Simulation summary

Experiment gives SrTiO3 (Pm-3m) a band gap of 3.3 eV (cubic perovskite, indirect, approximate). Calculations on cubic SrTiO3 (Pm-3m) with r2SCAN0 yield a computed band gap Eg of 4.32 eV.

With GW (G0W0 from PBEsol), we obtain for Al2O6ScY (P-3m1) a computed band gap Eg of 5.84 eV.

With PBE, we obtain for TaW3Si8 (C2/m) a computed band gap Eg of 0.00 eV.

As measured, GaP (F-43m) has a band gap of 2.26 eV (300 K). Calculations on zinc-blende GaP (F-43m) with RPBE+D3 yield a computed band gap Eg of 1.71 eV.

Calculations on ordered Hf0.5Zr0.5S2 (P-3m1) (-3% [1-100] uniaxial strain) with PBEsol yield a computed band gap Eg of 0.50 eV.

Calculations on ordered GaSe0.25S0.75 (P3m1) (-0.8% isotropic strain within the (0001) plane) with r2SCAN+D3(BJ) yield a computed band gap Eg of 1.78 eV.

With HSE06@PBE, we obtain for N3NaSi2 (Cmc21) (+1.12% [100]/[001] shear strain) a computed band gap Eg of 5.72 eV.

Calculations on α-sodium cobalt oxide with PBEsol (remark: doubtful) yield a computed band gap Eg of 0.83 eV.